| Formula | Space group | Theory | Result | measured |
|---|---|---|---|---|
| AgTe2I | C2 | r2SCAN+rVV10 | enthalpy of formation -0.07 eV per atom | - |
| BaPb2F6 | I4/mmm | HSE06 | calculated minimum vertical gap between the valence and conduction bands 6.06 eV | - |
| Sb2Se2S | P21/m | r2SCAN+rVV10 | calculated electronic band gap 0.74 eV | Sb2Se2S (alloy, Pnma): band gap 1.25 eV (nanostructure, optical absorption) |
| Tl2SiF6 | Fm-3m | r2SCAN | shear modulus 6 GPa; modulus of elasticity in tension 17 GPa | - |